{"compound": "ordered Zn0.875Hg0.125Se0.875Te0.125", "space_group": "#156", "system": "uniaxial strain ∥ [0001]: -1%", "method": "DFT-PBEsol", "volume [Å³/atom]": 24}
{"compound": "RuNi3Ge2Si2", "space_group": "Amm2", "method": "DFT-PBEsol", "volume [Å³/atom]": 12}
{"compound": "Ag2Te", "space_group": "Cmcm", "method": "DFT (LDA)", "remark": "doubtful: it relaxed to a cell whose proportions differ from the given one's by over 8%", "volume [Å³/atom]": 24, "observed": "Ag2Te (P21/c): volume = 22.61 Å³/atom (diffraction)"}
{"compound": "Ir3RuCu2", "space_group": "P4mm", "method": "DFT-PBEsol", "volume [Å³/atom]": 13}